Calculated properties

delafossite PdCoO2 (11-20) [R-3m], 7.2 Å film | DFT-PBE | work function 4.68 eV; vs experiment: PdCoO2 (R-3m): work function 7.8 eV (single crystal, (0001) face, scanning tunnelling microscopy)
ZrRuN2 (11-20) [R-3m], 10.0 Å film | DFT-PBE | work function 4.01 eV
Co (cobalt), (111)-oriented film, about 8 Å thick, with Rh for the outermost Co | DFT-PBE (remark: doubtful) | work function 5.18 eV
hcp ruthenium (0001), 8.6 Å film | DFT-PBE | work function 5.02 eV; vs experiment: work function 5.52 eV (single crystal, (0001) face, photoemission)
SbGaSe2Te [R3m], sheet, 2 layers | r2SCAN+D3(BJ) (remark: doubtful) | work function 4.20 eV
MnP-type IrSi [Pnma], (001) surface, 6.3 Å film | DFT-r2SCAN | work function 5.03 eV; vs experiment: IrSi (Pnma): work function 5.08 eV (photoemission in UHV)
NbW (010) [Cmmm], 9.0 Å film | WC | work function 4.69 eV
AgSbTe2 [R-3m], (11-20) surface, 6.4 Å film | DFT-PBE | work function 4.60 eV